Computed values

[PET-MAD-S 1.6 (machine-learned potential)] Ag1 K1 O4 Y2 [#12], -1.6% biaxial strain in the (010) plane: average volume per atom = 14.8 Å³ per atom
[rigid-ion Morse (force field)] ZrGeSi2O8 [I-4]: average volume per atom = 9.9 Å³ per atom
[DFT (PBEsol)] Ag1 Cd1 Cu1 [#74], -0.75% uniaxial strain along [001]: average volume per atom = 16.4 Å³ per atom
[DFT (PBEsol)] β-Mo2N: average volume per atom = 11.8 Å³ per atom [observed: volume = 11.76 Å³/atom (diffraction)]